Simulation summary

- K5CuAs2 in P63/mmc: r²SCAN+rVV10 with independent particles and HSE06's gap independent-particle electronic dielectric constant 5.81, difference in optical absorption threshold between polarizations 0.04 eV, photovoltaic efficiency limit for an absorber thickness of 500 nm 18.4 %, linear absorption coefficient at a wavelength of 589 nm 7.83 per μm
- Cd$_2$HgMg$_2$Li in Pmma, #51, wavelength: 250, thickness: 10: GGA-PBEsol minimum plasma energy over polarizations 5.86 eV, ω$_p$,mid/ω$_p$,max (principal values) 0.92, R(250 nm) 78 %, LSPR quality factor −ε′/ε″ (λ = 250 nm) 3.05, L* value 93, redness (a*) 0.00
- Zr$_3$I$_4$Br$_2$ in Cm, #8: r²SCAN m*$_e$ along the lightest axis 0.51 m₀, maximum directional electron effective mass 1.01 m₀, m*$_{DOS}$,e 0.89 m₀, energy separation to the next conduction band at the CBM 0.15 eV, closest approach in energy of the next band to the lowest conduction band in the vicinity of the CBM 0.14 eV, smallest principal effective mass of holes 0.43 m₀
- AlBa$_4$Si$_3$ in C2/m, #12, pH: 7: a Pourbaix diagram (r²SCAN, with tabulated energies of ions and oxides) ΔG$_{pbx}$ (pH 7, 1.23 V) 7.85 eV/atom, fraction of non-O, non-H atoms dissolved or released as gas at pH 7 and 1.23 V 75 %, volume of O-bearing solid corrosion products normalized to the volume of material consumed (pH 7, 1.23 V) 0.3
- CoCs$_3$F$_6$ in Fm$\bar{3}$m, #225: r²SCAN+U E$_{form}$ -2.7 eV/atom
- ZrOSe in P2$_1$3, #198: r²SCAN with independent particles and HSE06's gap, at 589 nm double refraction at 589 nm (if that is longer than the direct-gap wavelength) 0.000, sub-direct-gap refractive index n(589 nm) 2.94
- RbNaTa2O6 in Pmm2: GGA-PBEsol ρ 7.42 g/cm3
- Ta3Sb in Pm-3n, compare: elements: RPBE RPBE equilibrium volume 18.90 A^3/atom, E$_{form}$ (GGA-RPBE) -0.079 eV/atom [experiment: volume = 18.24 Å³/atom (diffraction)]
- TiHfCCl$_2$ in P$\bar{3}$m1, #164: r²SCAN+rVV10 ρ 6.20 g/cm3, formation energy with respect to competing phases 15 meV per atom, crystal binding energy relative to isolated atoms 6.07 eV/atom, DOS(E$_F$) 0.25 per eV per atom
- BaPdS2 in Cmcm, temperature: 300: Boltzmann equation in PET-MAD, on a structure that the potential relaxed and DFT didn't proportion of lattice thermal conductivity due to interband phonon tunnelling at 300 K (Boltzmann transport, machine-learned interatomic potential) 4 %, Γ$_{4ph}$/Γ$_{total}$ of heat-carrying modes (300 K, BTE, ML potential) 15 %, MLIP-BTE mean free path Λ$_{50}$ at 50% thermal conductivity accumulation at 300 K 9.5 nm
- In$_2$PtNa in Fm$\bar{3}$m, #225: GGA-PBE E$_{form}$ -0.3 eV/atom
- Bi2MgTiO6 in R3: HSE computed energy gap 4.2 eV